Simulation summary

| compound | symmetry | case | lab value | functional | remark | calculated VBM–CBM gap [eV] |
|---|---|---|---|---|---|---|
| monoclinic Ni2PtPdSi4 | Pm, no. 6 | - | - | DFT-HSE06 | - | 0.00 |
| monoclinic La6GeSe5 | C2/m, no. 12 | (010) facet, slab thickness = 6.4 Å | - | DFT-HSE06 | - | 0.00 |
| La3RhAl3Ge2 | P-62m | (10-10) surface, 12.5 Å film | - | DFT-HSE06 | - | 0.00 |
| La2AgAs2O | C2/m | - | - | PBEsol+D3(BJ) | doubtful: the gap is so narrow that the bands may be crossed or inverted | 0.07 |
| tetragonal AuPd5Mg4 | P4/mmm, no. 123 | - | - | DFT-HSE06 | - | 0.00 |
| monoclinic Zn3MgO4 | P21/m, no. 11 | (010) facet, slab thickness = 6.0 Å | Mg0.25Zn0.75O (alloy, wurtzite, P63mc): band gap = 3.8 eV (film, 300 K, optical absorption) | DFT-r2SCAN | - | 1.02 |
| tetragonal HfY4N5 | I4/m, no. 87 | (110) facet, slab thickness = 21.3 Å | - | DFT-PBEsol | - | 0.00 |
| cubic ZnYMgCa | F-43m, no. 216 | - | - | DFT-HSE06 | - | 0.00 |
| tetragonal Cs3H2F | I4/mmm, no. 139 | (100) facet, slab thickness = 10.8 Å | - | DFT-PBEsol | - | 1.77 |
| orthorhombic RhIr2Cr | Ama2, no. 40 | (010) facet, slab thickness = 9.3 Å | - | PBEsol+DMFT | - | 0.00 |
| monoclinic Zn5Cu4Ba2 | C2/m, no. 12 | (001) facet, slab thickness = 18.7 Å | - | DFT-HSE06 | - | 0.00 |
| Nb8Au | I4/mmm | (110) surface, 6.8 Å film | - | DFT-HSE06 | - | 0.00 |
| monoclinic CdZnO2 | Cm, no. 8 | - | - | DFT-HSE06 | - | 1.61 |
| orthorhombic NiCo2Zr2 | Immm, no. 71 | - | - | SOGGA | - | 0.00 |
| monoclinic GaCu2Y2 | C2/c, no. 15 | - | - | optPBE-vdW | - | 0.00 |
| Ag4TaVP2O12 | Cm | - | - | PBE0 | - | 3.48 |
| Cs2HOCl | - | (010) thin film, with a thickness of about 9 Å, orientation given in the ordered crystal's own axes | - | DFT-r2SCAN | - | 3.91 |
| IrPtGe2 | P21/m | - | - | r2SCAN+SOC | - | 0.00 |
| tetragonal Al4GaN2P3 | I-4m2, no. 119 | (100) facet, slab thickness = 5.4 Å | - | DFT-r2SCAN | - | 0.00 |
| triclinic Sn3GeO4 | P1, no. 1 | - | - | r2SCANh | - | 2.43 |
| hexagonal SnTi4C2Se | P-6m2, no. 187 | (11-20) facet, slab thickness = 8.0 Å | - | DFT-HSE06 | - | 0.00 |
| Ag2LaLiP2 | - | (10-10) thin film, roughly 15 angstroms thick, using the ordered phase's crystallographic axes, outermost silver atoms replaced by gold | - | DFT-HSE06 | - | 0.59 |
| CoGe2 | C2/m | - | CoGe2 (phase not stated): band gap = 0 eV (metallic, no gap) | HISS | - | 0.00 |
| AgZrHfMg | - | (110) thin film, ~9 Å thick, outermost Ag replaced by Li | - | DFT-r2SCAN | - | 0.00 |